{"formula": "NaLi4F5", "sg": "R-3m, No. 166", "xc": "HSE06", "computed bandgap [eV]": 10.12}
{"formula": "YScSb", "sg": "P4/nmm, No. 129", "xc": "PBE", "magnetic moment [Bohr magnetons per atom]": 0.09}
{"formula": "barium amide (Ba(NH2)2)", "sg": "C2/m, No. 12", "xc": "r²SCAN", "computed smallest direct gap [eV]": 2.86}
{"formula": "Ta8HgSe", "sg": "P4mm, No. 99", "case": "compare: mixture", "xc": "RPBE against the same mixture", "RPBE formation energy with respect to the mixture of competing phases [meV/atom]": 126}
{"formula": "NaAgS", "sg": "C2/m, No. 12", "xc": "r2SCAN+rVV10", "formation energy from the elements [eV/atom]": -0.65}
{"formula": "C12N8S2", "sg": "Cmcm", "xc": "r2SCAN+D4", "mass per unit volume [g cm⁻³]": 1.65, "formation energy ΔEcp relative to the most competing phases [meV/atom]": 453}
{"formula": "Si3O4Br2Cl2", "sg": "I-4", "xc": "r²SCAN", "volume per atom [Å³ per atom]": 27.2}
{"formula": "Hf3InN", "sg": "Pm-3m, No. 221", "xc": "PBE", "formation energy from the elements [eV/atom]": -0.69}
{"formula": "Ga2HfSe4", "sg": "P3m1, No. 156", "xc": "r²SCAN", "mass per unit volume [g cm⁻³]": 5.71, "formation energy ΔEcp relative to the most competing phases [meV/atom]": 2, "atomisation energy per atom [eV/atom]": 4.22}
{"formula": "Cs2RbCeCl6", "sg": "Fm-3m, No. 225", "xc": "r²SCAN", "mass per unit volume [g cm⁻³]": 2.94, "formation energy ΔEcp relative to the most competing phases [meV/atom]": 44, "atomisation energy per atom [eV/atom]": 3.82}
{"formula": "Rb3BiBr6", "sg": "R3, No. 146", "xc": "r2SCAN+rVV10", "mass per unit volume [g cm⁻³]": 3.85, "formation energy ΔEcp relative to the most competing phases [meV/atom]": 46, "atomisation energy per atom [eV/atom]": 2.92, "measured": "Rb3BiBr6 (phase not stated): density = 4.19 g/cm³ (single crystal)"}
{"formula": "tungsten oxytrichloride (WOCl3)", "sg": "P-1, No. 2", "xc": "r2SCAN+rVV10", "formation energy ΔEcp relative to the most competing phases [meV/atom]": 9}
{"formula": "FeCr3S6", "sg": "R-3, No. 148", "xc": "r²SCAN", "formation energy from the elements [eV/atom]": -0.88}
{"formula": "Pd7Pt2Pb", "sg": "Cmmm", "xc": "PBE", "formation energy from the elements [eV/atom]": -0.10}
{"formula": "manganese(III) fluoride (MnF3)", "sg": "C2/m, No. 12", "xc": "PBE+U", "volume per atom [Å³ per atom]": 13.2, "measured": "MnF3 (C2/c): volume = 12.55 Å³/atom (diffraction)"}
{"formula": "MnH2P2O5", "sg": "C2, No. 5", "xc": "r2SCAN+U", "magnetic moment [Bohr magnetons per atom]": 0.00}
{"formula": "melilite-type Sr2ZnGe2OS6", "xc": "r2SCANh", "computed smallest direct gap [eV]": 3.65, "mass per unit volume [g cm⁻³]": 3.57, "formation energy ΔEcp relative to the most competing phases [meV/atom]": -39, "measured": "band gap = 3.3 eV (powder, 295 K, diffuse reflectance), density = 3.588 g/cm³ (tetragonal, X-ray density)"}
{"formula": "Li2BaAs2", "sg": "I4/mmm, No. 139", "xc": "HSE06", "computed smallest direct gap [eV]": 1.05}
{"formula": "BaAgPb", "sg": "P63/mmc, No. 194", "xc": "r²SCAN", "largest atomic magnetic moment [μ_B]": 0.14, "volume magnetization μ0M [T]": 0.07, "absolute spin polarisation at the Fermi level [%]": 38, "energy advantage of parallel spin alignment over the best alternative arrangement [meV per magnetic atom]": 38}
{"formula": "Ba(OH)Cl·2H2O", "sg": "P4/nmm, No. 129", "xc": "r2SCAN+rVV10", "mass per unit volume [g cm⁻³]": 3.30, "formation energy ΔEcp relative to the most competing phases [meV/atom]": -15, "atomisation energy per atom [eV/atom]": 4.00}
{"formula": "AcCdInO4", "sg": "Pmc21, No. 26", "xc": "r²SCAN", "mass per unit volume [g cm⁻³]": 8.36, "formation energy ΔEcp relative to the most competing phases [meV/atom]": 135, "atomisation energy per atom [eV/atom]": 4.84}
{"formula": "Mg2NiMn3O8", "sg": "Cm, No. 8", "xc": "r²SCAN", "computed smallest direct gap [eV]": 0.77}
{"formula": "Cu2Fe(CN)4", "sg": "C2/m, No. 12", "xc": "r²SCAN", "largest atomic magnetic moment [μ_B]": 3.39, "volume magnetization μ0M [T]": 0.00, "energy advantage of parallel spin alignment over the best alternative arrangement [meV per magnetic atom]": -31}
{"formula": "TlCdO2Cl", "sg": "C2/m, No. 12", "xc": "HSE06", "computed bandgap [eV]": 1.21}
{"formula": "Yb2AlSi2", "sg": "P4/mbm", "xc": "r²SCAN", "shear modulus [GPa]": 64, "modulus of elasticity in tension [GPa]": 150}
{"formula": "ZrOsSb", "sg": "F-43m, No. 216", "xc": "r²SCAN", "mass per unit volume [g cm⁻³]": 10.48, "formation energy ΔEcp relative to the most competing phases [meV/atom]": 72, "atomisation energy per atom [eV/atom]": 5.92, "D(EF) [per eV per atom]": 1.28}
{"formula": "calcium disulfide (CaS2)", "sg": "P63/mmc, No. 194", "xc": "HSE06+D3", "volume per atom [Å³ per atom]": 26.8}
{"formula": "alpha-NaVO2", "xc": "r2SCAN+rVV10", "mass per unit volume [g cm⁻³]": 4.32, "atomisation energy per atom [eV/atom]": 5.38}
{"formula": "Cs2LiVO4", "sg": "F-43m, No. 216", "xc": "HSE06", "computed bandgap [eV]": 5.45, "measured": "Cs2LiVO4 (orthorhombic Cmc21): band gap = 3.7 eV (powder, UV-vis-NIR diffuse reflectance)"}
{"formula": "CoTe6Br3", "sg": "R-3c, No. 167", "xc": "PBE", "magnetic moment [Bohr magnetons per atom]": 0.00}
{"formula": "Ni2F5", "sg": "C2221, No. 20", "xc": "r2SCAN+U", "volume per atom [Å³ per atom]": 10.6}
{"formula": "gallium tantalate (GaTaO4)", "sg": "Pbcn, No. 60", "xc": "HSEsol", "magnetic moment [Bohr magnetons per atom]": 0.00}